Cs2AgYBr6 [Fm-3m] was studied in GGA-PBE, where its cell volume per atom equals 37 Å3/atom.
zinc-blende AlP [F-43m] was studied in GFN1-xTB (tight binding), where its cell volume per atom equals 22 Å3/atom.
Within PBE+D3(BJ), MgZn2O3 (magnesium zinc oxide) [I-4m2] (uniaxial [001] strain of +4.5%) is found to have a cell volume per atom of 12 Å3/atom.
Within r²SCAN, LaNi2B2C [I4/mmm] is found to have a cell volume per atom of 12 Å3/atom.
Ag2S (silver sulfide) [Pn-3m] was studied in r²SCAN, where its cell volume per atom equals 26 Å3/atom. As measured, Ag2S (P21/c) has a volume of 18.95 Å³/atom (diffraction).
wurtzite ZnS [P63mc] (+3% biaxial strain in the (0001) plane) was studied in Stillinger-Weber (force field), where its cell volume per atom equals 20 Å3/atom. Measurements on unstrained ZnS (P63mc) find a volume of 19.81 Å³/atom (diffraction).
Within LAK, AlB2-type NbB2 [P6/mmm] (4 GPa) is found to have a cell volume per atom of 9 Å3/atom.
KO3Cl phase II [R3m] was studied in r²SCAN, where its cell volume per atom equals 16 Å3/atom. Experimentally, KO3Cl (P21/m) has a volume of 17.05 Å³/atom (diffraction).
Within AM05, B2 YMg [Pm-3m] is found to have a cell volume per atom of 27 Å3/atom. In the lab, it shows a volume of 27.20 Å³/atom (diffraction).
Within PBEsol+D3(BJ), CaF2 [Fm-3m] (+1% uniaxial strain along [001]) is found to have a cell volume per atom of 13 Å3/atom. Experimentally, unstrained CaF2 (Fm-3m) has a volume of 13.59 Å³/atom (diffraction).
Hf2Au intermetallic [I4/mmm] was studied in GGA-PBE, where its cell volume per atom equals 21 Å3/atom. As measured, Hf2Au (I4/mmm) has a volume of 20.19 Å³/atom (diffraction).
Within PET-MAD-S 1.6 (machine-learned potential), 3R-CaSi2 [R-3m] is found to have a cell volume per atom of 22 Å3/atom. Experimentally, CaSi2 (P-3m1) has a volume of 22.25 Å³/atom (diffraction).
alpha-LiAlO2 [R-3m] was studied in PET-OMAD-S (machine-learned potential), where its cell volume per atom equals 8 Å3/atom. In experiments on LiAlO2 (P41212), the volume is 10.52 Å³/atom (diffraction).
beta-H2CdO2 (-2.4% (0001) biaxial strain) was studied in LDA, where its cell volume per atom equals 9 Å3/atom. Measurements on unstrained H2CdO2 (Cm) find a volume of 9.85 Å³/atom (diffraction).
beta-AgI [P63mc] (4 GPa) was studied in GFN1-xTB (tight binding), where its cell volume per atom equals 33 Å3/atom. As measured, AgI (P63mc) at ambient pressure has a volume of 34.03 Å³/atom (diffraction).
Within PET-OMAD-S (machine-learned potential), gray tin (Sn) (-1% (001) biaxial strain) is found to have a cell volume per atom of 34 Å3/atom. Experiment gives unstrained Sn (Fd-3m) a volume of 34.19 Å³/atom (diffraction).
ZnHgTe2 [P-4m2] was studied in Stillinger-Weber (force field), where its cell volume per atom equals 31 Å3/atom.
L12 TiPd3 (uniaxial [001] strain of +1.6%) was studied in LDA, where its cell volume per atom equals 14 Å3/atom. As measured, unstrained TiPd3 (Pm-3m) has a volume of 13.94 Å³/atom (diffraction).
SnGeO4 [I-4m2] (-4.5% (100) biaxial strain) was studied in PET-OMAD-S+D3(BJ) (machine-learned potential), where its cell volume per atom equals 11 Å3/atom.
CaPb2P2 [P-3m1] was studied in r²SCAN, where its cell volume per atom equals 28 Å3/atom.
Within PET-OMat-S (machine-learned potential), BN [F-43m] (uniaxial [110] strain of -2.4%) is found to have a cell volume per atom of 6 Å3/atom. Measurements on unstrained BN (F-43m) find a volume of 5.91 Å³/atom (diffraction).
Within r²SCAN, LaPt2B2C [I4/mmm] is found to have a cell volume per atom of 14 Å3/atom.
YRh3C (yttrium rhodium carbide) [Pm-3m] was studied in MS2, where its cell volume per atom equals 14 Å3/atom.
MgAgAs-type HfNiSn (12 GPa) was studied in PW91, where its cell volume per atom equals 18 Å3/atom. When HfNiSn (F-43m) at ambient pressure is measured, the volume is 18.76 Å³/atom (diffraction).
Within PET-OMAD-S (machine-learned potential), PdAl intermetallic [P213] is found to have a cell volume per atom of 14 Å3/atom.
AgAu2 [I4/mcm] was studied in GGA-PBEsol, where its cell volume per atom equals 18 Å3/atom.
CuAu-type NaBi was studied in PET-OMAD-S (machine-learned potential), where its cell volume per atom equals 28 Å3/atom.
Within LDA, ZnAl2Se4 (zinc aluminum selenide) [I-4] is found to have a cell volume per atom of 23 Å3/atom. In experiments on ZnAl2Se4 (I-4), the volume is 23.58 Å³/atom (diffraction).
Within PET-MAD-S 1.6 (machine-learned potential), GaScN2 [R-3m] is found to have a cell volume per atom of 10 Å3/atom.
Within SCAN, fcc Cu (6 GPa) is found to have a cell volume per atom of 11 Å3/atom. Experiment gives Cu (Fm-3m) at ambient pressure a volume of 11.81 Å³/atom (diffraction).
Within GGA-PBEsol, body-centered cubic V is found to have a cell volume per atom of 13 Å3/atom. As measured, V (Im-3m) has a volume of 13.85 Å³/atom (300 K, diffraction).
Within PET-MAD-S 1.6 (machine-learned potential), fcc Ir [Fm-3m] (5 GPa) is found to have a cell volume per atom of 14 Å3/atom. When Ir (Fm-3m) at ambient pressure is measured, the volume is 14.15 Å³/atom (diffraction).